Calculated properties

BaNCSCl (space group P2$_{1}$/m, no. 11) by mBJ → theoretical direct band gap 5.241 eV
In3GaO6 (space group R3) by HSEsol → theoretical direct band gap 2.678 eV
aluminium nitride, atomically thin sheet, +0.8% uniaxial strain along a shortest lattice vector by GLLB-SC → theoretical direct band gap 6.463 eV
WMo3S8 (space group P-6m2), +0.75% uniaxial strain along [11-20] by PBE+D3(BJ) → theoretical direct band gap 1.529 eV
indium tribromide (space group R$\bar{3}$, no. 148) by vdW-DF2 → theoretical direct band gap 2.290 eV
tetragonal SiS2 (space group I-42d) by HSEsol → theoretical direct band gap 4.030 eV
InGaCdO$_{4}$ (space group R3m, no. 160), on the lattice of InGaZnO4 by HSEsol → theoretical direct band gap 2.412 eV
MgZnO2 (space group Pmc21), +0.8% uniaxial strain along [100] by HSE06@PBE → theoretical direct band gap 3.849 eV [lab value: MgZnO2 (alloy, P63mc): band gap = 4.5 eV (film)]
NaCl-type sodium iodide, +2.4% biaxial strain in the (110) plane, other dimensions held by PW91 → theoretical direct band gap 3.440 eV [lab value: unstrained NaI (Fm-3m): band gap = 5.9 eV (at an uncertain temperature)]
lead titanium oxide (space group Amm2, no. 38) by r²SCAN → theoretical direct band gap 2.955 eV
AlGa$_{3}$Sb$_{4}$ (space group P$\bar{4}$3m, no. 215), +2.4% uniaxial strain along [111], other dimensions held by r²SCAN → theoretical direct band gap 0.222 eV
YBi$_{2}$O$_{4}$Cl (space group P4/mmm, no. 123) by HSE06@PBE → theoretical direct band gap 2.814 eV